Computed values

compound & space group & system & experiment & functional & remark & result \\
\hline
MgPbGe2N4 & No. 8 & at 2 GPa & - & PBE & doubtful & hole effective mass mh* harmonically averaged over directions 1.065 mₑ \\
praseodymium oxychloride & No. 129 & - & volume 18.63 Å³/atom (diffraction) & PET-OMat-S (machine-learned potential) & - & volume per atom 19.3 Å³/atom \\
tetragonal Nb4N3 & - & biaxial ε∥ = +1.5%, (110) plane & - & PBE & - & perpendicular strain ε⊥ along the (110) normal -1.140 % \\
CoRh & No. 156 & - & - & PBEsol & - & formation energy per atom 0.08 eV/atom \\
sodium lanthanum titanate & No. 123 & - & - & PBEsol & - & volume per atom 11.6 Å³/atom \\
Sn3Si5 & No. 6 & - & - & PBEsol & - & formation energy per atom 0.11 eV/atom \\
V13Co3 & No. 123 & - & - & SCAN & doubtful: it includes the strain energy of another functional's geometry & formation energy per atom -0.09 eV/atom \\
TiTa8AlC6 & No. 187 & - & - & PBEsol & - & formation energy per atom -0.59 eV/atom \\
Na2LaYO4 & No. 12 & -2% uniaxial strain parallel to [100] & - & r2SCAN & - & distance from lanthanum to the furthest atom in its first coordination sphere 2.438 Å; mean strain normal to the load axis 0.262 % \\
Bi4As & No. 139 & - & - & MACE-MPA-0 (machine-learned potential) & doubtful: it relaxed to a cell whose proportions differ from the given one's by over 8% & arithmetic mean of the Voigt and Reuss shear moduli 8.72 GPa; VRH Young's modulus 24.40 GPa; elastic tensor component C11 42.57 GPa; elastic tensor component C12 35.24 GPa; elastic tensor component C13 41.75 GPa; elastic tensor component C33 55.40 GPa \\
WC-type NbN & P-6m2 & - & NbN (Fm-3m): plasma energy 10.6 eV (film, ellipsometry), plasma energy 9.15 eV (film, Drude-Lorentz fit to a published dielectric function) & PBEsol & - & density of electronic states g(E) within roughly 0.2 eV on either side of the Fermi level 0.119 states/eV per atom; direction-averaged Drude plasma frequency 1.671 eV; Drude plasma frequency for light polarized in the basal plane 1.782 eV; directionally averaged resistivity–mean free path product 56.19 10⁻¹⁶ Ω m²; ρ0λ within the basal plane 50.30 10⁻¹⁶ Ω m²; product of resistivity and electron mean free path along the c direction 73.38 10⁻¹⁶ Ω m² \\
TiIr3O8 & P2/m & - & - & r2SCAN & - & density of electronic states g(E) within roughly 0.4 eV on either side of the Fermi level 0.392 states/eV per atom \\
LiO4Cl & - & sheet & - & PBEsol & - & CBM depth below vacuum 1.94 eV \\
NbPtSe4 & No. 10 & at 8 GPa & - & r2SCAN+rVV10 & - & density of electronic states g(E) within roughly 0.2 eV on either side of the Fermi level 0.594 states/eV per atom \\
PbZnSeTe & No. 156 & - & - & PBEsol & - & hole effective mass mh* harmonically averaged over directions 0.457 mₑ \\
CoFePdNi5 & No. 123 & - & - & MACE-MPA-0 (machine-learned potential) & - & bulk modulus B 206 GPa \\
Heusler MnRu2Si & - & - & - & PBEsol & not the ground state & density of electronic states g(E) within roughly 0.2 eV on either side of the Fermi level 0.577 states/eV per atom; average Fermi velocity 3.017 10⁵ m/s; near-EF spin polarization 94.50 %; max. atomic spin moment ms 2.848 Bohr magnetons \\
carbon & No. 227 & - & band gap 5.47 eV (diamond II) & optB88-vdW & - & calculated electronic band gap 4.37 eV \\
iron & No. 139 & - & Fe (γ (fcc), Fm-3m): ordered moment 0.7 μB (for Fe, approximate, metastable γ-Fe at low temperature) & PBE & - & density of electronic states g(E) within roughly 0.4 eV on either side of the Fermi level 1.289 states/eV per atom; max. atomic spin moment ms 1.632 Bohr magnetons \\
LuBiTi2O6 & No. 123 & at 6 GPa & - & LDA & - & relative volume change -2.776 % \\
mercury thiogallate & No. 82 & lattice parameters set to HgGa2Se4 values & - & PET-OMat-S (machine-learned potential) & - & arithmetic mean of the Voigt and Reuss shear moduli 18.85 GPa; VRH Young's modulus 43.99 GPa; elastic tensor component C11 38.34 GPa; elastic tensor component C12 10.94 GPa; elastic tensor component C13 14.45 GPa; elastic tensor component C33 42.64 GPa \\
BaFe2ZrO6 & No. 123 & - & - & r2SCAN & - & density of electronic states g(E) within roughly 0.2 eV on either side of the Fermi level 0.450 states/eV per atom; near-EF spin polarization -61.17 %; max. atomic spin moment ms 3.533 Bohr magnetons \\
θ-Al2O3 & C2/m & +1% biaxial strain in the (001) plane & Al2O3 (C2/m): a = 11.795, b = 2.91, c = 5.621 Å (powder, diffraction structure refinement, on the paper's own axes); unstrained Al2O3 (θ, C2/m): density 3.56 g/cm³ (293 K) & PBE & - & a 12.05 Å; cell parameter along the b axis 2.969 Å; unit-cell parameter c 5.645 Å; density ρ 3.459 g cm⁻³; average nearest-neighbor distance 1.807 Å; shortest Al–neighbor distance in the first coordination shell 1.771 Å \\
KYO2 & R-3m & - & - & PBEsol & - & calculated electronic band gap 3.97 eV \\